Computed values

## BiTe2Br4 in P-1
HISS+SOC results
calculated minimum direct band gap: 1.639 eV

## ZnS2C2O6F6 in R-3
HSEsol results
calculated minimum direct band gap: 8.234 eV

## Hf2CSe(11-20) slab in R3m, d_slab = 5.1 Å
HSE06 results
calculated minimum direct band gap: 0.192 eV

## ZrTiO4 in P-421m, (100) surface, 9.4 Å film
LDA+U results
calculated minimum direct band gap: 2.959 eV
measured: bulk ZrTiO4 (alloy, Pbcn): band gap 3.65 eV (diffuse reflectance at room temperature)

## Al2B4N5P in R3
HSE12s results
calculated minimum direct band gap: 2.938 eV

## CaHfO3 in R-3
HSEsol results
calculated minimum direct band gap: 6.633 eV

## AlBiSe in P21/m, two-dimensional structure, 1-layer
optB88-vdW results
calculated minimum direct band gap: 1.186 eV

## K4ZnSb2(10-10) slab in R-3m, d_slab = 8.6 Å
HSE06 results
calculated minimum direct band gap: 0.890 eV

## Cs2GeI4 in I4/mmm, (100) surface, 11.6 Å film
HSE06 results
calculated minimum direct band gap: 1.652 eV

## Ge4SeTe3 in P2/c, (110) surface, 10.4 Å film
BEEF-vdW results
remark: doubtful: the cells may differ in a second way, such as a distortion that only some of them made, so their differences needn't come from the stated change
calculated minimum direct band gap: 0.942 eV

## Ge2SSe in P21/c, two-dimensional structure, 1-layer
rev-vdW-DF2 results
calculated minimum direct band gap: 1.493 eV
measured: bulk Ge2SSe (alloy, Pnma): smallest direct gap 1.38 eV (polarised absorption and photoreflectance)

## RaBe2P2 in I4/mmm
r2SCAN results
calculated minimum direct band gap: 0.872 eV

## Ra2GeO4(001) slab in I4/mmm, d_slab = 13.3 Å
HSE06 results
calculated minimum direct band gap: 3.034 eV

## HfSeTe in C2/m, two-dimensional structure, 3 layers thick
MS0 results
remark: doubtful: the gap is so narrow that the bands may be crossed or inverted
calculated minimum direct band gap: 0.249 eV

## Zr2SSe3 in Pmn21, two-dimensional structure, 1-layer
LDA results
calculated minimum direct band gap: 0.526 eV

## Li2HgSiSe4(100) slab in I-42m, d_slab = 5.7 Å
HSE06 results
calculated minimum direct band gap: 2.258 eV